Computed values

trigonal Zn4HgMg3Se8 (P3m1, trigonal), (0001) biaxial strain, ε = -2% by HSE06 -> unit cell dimension a 4.052 Å, lattice constant c 27.50 Å, mass density 4.955 g/cm3, avg. NN distance rNN 2.491 Å, d_min(Zn–first shell) 2.462 Å, maximum distance from Zn to its first-shell neighbors 2.483 Å
orthorhombic ZnNi2Sc2 (Immm, orthorhombic), under 6 GPa pressure by r2SCAN -> unit cell dimension a 4.027 Å, unit-cell edge length b 5.075 Å, lattice constant c 7.326 Å, mass density 6.049 g/cm3, avg. NN distance rNN 2.443 Å, d_min(Ni–first shell) 2.318 Å
V3Mo2Cr4 (P-3m1) by r2SCAN -> unit cell dimension a 4.171 Å, lattice constant c 7.688 Å, mass density 7.923 g/cm3, avg. NN distance rNN 2.517 Å, d_min(Cr–first shell) 2.471 Å, maximum distance from Cr to its first-shell neighbors 2.609 Å
orthorhombic Zn5Mg2O7 (Imm2, orthorhombic), ordered Imm2 structure with 29% unlike-atom pairs by HSE06 -> unit cell dimension a 3.238 Å, unit-cell edge length b 22.62 Å, lattice constant c 4.576 Å, mass density 4.831 g/cm3, avg. NN distance rNN 1.977 Å
tetragonal AlGa4CuTe8 (P-42m, tetragonal) by PBEsol -> unit cell dimension a 5.893 Å, lattice constant c 11.84 Å, mass density 5.617 g/cm3, avg. NN distance rNN 2.602 Å
tetragonal AgZrSc4 (P4/mmm, tetragonal), (001) biaxial strain, ε = +1.6% by r2SCAN -> unit cell dimension a 3.292 Å, lattice constant c 12.94 Å, mass density 4.487 g/cm3, avg. NN distance rNN 3.075 Å, d_min(Zr–first shell) 3.194 Å, maximum distance from Zr to its first-shell neighbors 3.292 Å
C46H26Br6N8O12 (P-1), at 1 GPa by rVV10 -> unit cell dimension a 9.887 Å, unit-cell edge length b 9.716 Å, lattice constant c 11.92 Å, mass density 2.161 g/cm3, avg. NN distance rNN 1.223 Å, d_min(N–first shell) 1.067 Å
tetragonal Fe2YGeP (I4mm, tetragonal), -1.2% strain applied along the [110] axis by r2SCAN -> unit cell dimension a 3.881 Å, lattice constant c 9.692 Å, mass density 6.921 g/cm3, avg. NN distance rNN 2.370 Å, d_min(Y–first shell) 3.013 Å, maximum distance from Y to its first-shell neighbors 3.881 Å
WRh2Al (P4/mmm) by r2SCAN -> unit cell dimension a 2.822 Å, lattice constant c 6.976 Å, mass density 12.45 g/cm3, avg. NN distance rNN 2.607 Å, d_min(W–first shell) 2.743 Å, maximum distance from W to its first-shell neighbors 2.822 Å
orthorhombic IrMo (Pnma, orthorhombic), -1% strain applied along the [001] axis by r2SCAN -> unit cell dimension a 9.643 Å, unit-cell edge length b 4.439 Å, lattice constant c 5.512 Å, mass density 16.22 g/cm3, avg. NN distance rNN 2.716 Å, d_min(Ir–first shell) 2.709 Å
BeAs2 (C2/c), -0.8% biaxial strain in the (001) plane by HSE06 -> unit cell dimension a 10.57 Å, unit-cell edge length b 10.57 Å, lattice constant c 8.393 Å, mass density 4.745 g/cm3, avg. NN distance rNN 2.220 Å, d_min(As–first shell) 2.195 Å
monoclinic Nb2La5O12 (C2/m, monoclinic), +1.5% strain applied along the [100] axis by r2SCAN -> unit cell dimension a 13.17 Å, unit-cell edge length b 6.070 Å, lattice constant c 7.808 Å, mass density 5.991 g/cm3, avg. NN distance rNN 2.207 Å, d_min(La–first shell) 2.421 Å
monoclinic Ni7PdSi8 (Cm, monoclinic), (010) biaxial strain, ε = +2% by r2SCAN -> unit cell dimension a 11.54 Å, unit-cell edge length b 6.446 Å, lattice constant c 5.321 Å, mass density 6.227 g/cm3, avg. NN distance rNN 2.290 Å, d_min(Ni–first shell) 2.260 Å
orthorhombic MoW (Cmm2, orthorhombic) by r2SCAN -> unit cell dimension a 3.162 Å, unit-cell edge length b 4.480 Å, lattice constant c 17.89 Å, mass density 14.66 g/cm3, avg. NN distance rNN 2.737 Å, d_min(W–first shell) 2.735 Å
orthorhombic ZnCs2Si (Cmcm, orthorhombic), (001) biaxial strain, ε = -1% by HSE06 -> unit cell dimension a 11.54 Å, unit-cell edge length b 7.920 Å, lattice constant c 6.730 Å, mass density 3.880 g/cm3, avg. NN distance rNN 3.071 Å, d_min(Cs–first shell) 3.769 Å
SrMnP (P4/nmm), at 1.5 GPa by PBEsol -> unit cell dimension a 3.728 Å, lattice constant c 8.962 Å, mass density 4.627 g/cm3, avg. NN distance rNN 2.518 Å, d_min(Sr–first shell) 3.023 Å, maximum distance from Sr to its first-shell neighbors 3.336 Å
TaWMo2Co12 (P-6m2) by r2SCAN -> unit cell dimension a 5.075 Å, lattice constant c 8.187 Å, mass density 11.49 g/cm3, avg. NN distance rNN 2.474 Å, d_min(W–first shell) 2.528 Å, maximum distance from W to its first-shell neighbors 2.538 Å
orthorhombic CuNpCsS3 (Cmcm, orthorhombic), +1% strain applied along the [010] axis by PBEsol -> unit cell dimension a 3.916 Å, unit-cell edge length b 15.26 Å, lattice constant c 10.06 Å, mass density 5.852 g/cm3, avg. NN distance rNN 2.548 Å, d_min(S–first shell) 2.275 Å; vs lab value: CuNpCsS3 (Cmcm): a = 3.964, b = 15.162, c = 10.203 Å (single crystal, 100 K, single-crystal X-ray diffraction, on the paper's own axes)
tetragonal ZnPtHfMg (P42/mmc, tetragonal) by r2SCAN -> unit cell dimension a 4.552 Å, lattice constant c 6.565 Å, mass density 11.31 g/cm3, avg. NN distance rNN 2.806 Å, d_min(Zn–first shell) 2.806 Å, maximum distance from Zn to its first-shell neighbors 2.806 Å
rhombohedral Sn3Pb4S7 (R3m, rhombohedral) by r2SCAN -> unit cell dimension a 4.177 Å, lattice constant c 71.61 Å, mass density 6.490 g/cm3, avg. NN distance rNN 2.942 Å
orthorhombic Ni5Co6Ir (Cmmm, orthorhombic), +3% strain applied along the [001] axis by r2SCAN -> unit cell dimension a 3.584 Å, unit-cell edge length b 10.03 Å, lattice constant c 7.451 Å, mass density 10.40 g/cm3, avg. NN distance rNN 2.437 Å, d_min(Ir–first shell) 2.487 Å
trigonal Hf7TaN4 (P3m1, trigonal), (0001) biaxial strain, ε = -0.8% by r2SCAN -> unit cell dimension a 3.175 Å, lattice constant c 20.60 Å, mass density 13.72 g/cm3, avg. NN distance rNN 2.240 Å, d_min(N–first shell) 2.203 Å, maximum distance from N to its first-shell neighbors 2.265 Å
C6H3I3 (P212121), at 1.5 GPa by HSE06+D3 -> unit cell dimension a 4.197 Å, unit-cell edge length b 13.84 Å, lattice constant c 14.15 Å, mass density 3.685 g/cm3, avg. NN distance rNN 1.407 Å, d_min(C–first shell) 1.081 Å; vs lab value: C6H3I3 (P212121): a = 4.329, b = 14.224, c = 14.515 Å (161 K, diffraction, on the paper's own axes)
rutile (TiO2) by r2SCAN -> unit cell dimension a 4.597 Å, lattice constant c 2.954 Å, mass density 4.250 g/cm3, avg. NN distance rNN 1.948 Å; vs lab value: a = 4.59, c = 2.96 Å (powder, X-ray diffraction), density = 4.25 g/cm³ (rutile, from X-ray cell)
orthorhombic Lu2Ba2O5 (Ima2, orthorhombic) by r2SCAN -> unit cell dimension a 16.57 Å, unit-cell edge length b 6.325 Å, lattice constant c 6.143 Å, mass density 7.270 g/cm3, avg. NN distance rNN 2.256 Å, d_min(Ba–first shell) 2.660 Å
rhombohedral Sn2CoMn3V2 (R3m, rhombohedral) by PBEsol -> unit cell dimension a 4.187 Å, lattice constant c 20.48 Å, mass density 9.021 g/cm3, avg. NN distance rNN 2.525 Å
CdCl2 (R-3m) by rev-vdW-DF2 -> unit cell dimension a 3.855 Å, mass density 4.076 g/cm3, avg. NN distance rNN 2.656 Å; vs lab value: a = 3.85, c = 17.46 Å (CdCl2 type), density = 4.05 g/cm³ (hexagonal)
PdRu6Sn4 (P3m1), at 3 GPa by PBEsol -> unit cell dimension a 4.372 Å, lattice constant c 10.80 Å, mass density 11.03 g/cm3, avg. NN distance rNN 2.601 Å, d_min(Sn–first shell) 2.540 Å, maximum distance from Sn to its first-shell neighbors 3.003 Å
Pt3HgIn2 (P4/mmm), +3% biaxial strain in the (001) plane by r2SCAN -> unit cell dimension a 3.154 Å, lattice constant c 10.77 Å, mass density 15.74 g/cm3, avg. NN distance rNN 2.828 Å, d_min(Pt–first shell) 2.793 Å, maximum distance from Pt to its first-shell neighbors 3.154 Å
rhombohedral ZnRh4Zr2Sc (R-3m, rhombohedral) by r2SCAN -> unit cell dimension a 4.514 Å, lattice constant c 22.19 Å, mass density 8.965 g/cm3, avg. NN distance rNN 2.728 Å, d_min(Zn–first shell) 2.779 Å, maximum distance from Zn to its first-shell neighbors 3.129 Å
orthorhombic Cd5S3Te2 (Imm2, orthorhombic), (010) biaxial strain, ε = -0.75% by HSE06 -> unit cell dimension a 4.316 Å, unit-cell edge length b 22.04 Å, lattice constant c 6.062 Å, mass density 5.262 g/cm3, avg. NN distance rNN 2.601 Å, d_min(Cd–first shell) 2.539 Å
Sc4AsSe3 (Cmmm), +1.5% uniaxial strain along [010] by r2SCAN -> unit cell dimension a 7.751 Å, unit-cell edge length b 11.13 Å, lattice constant c 3.855 Å, mass density 4.911 g/cm3, avg. NN distance rNN 2.704 Å, d_min(Se–first shell) 2.735 Å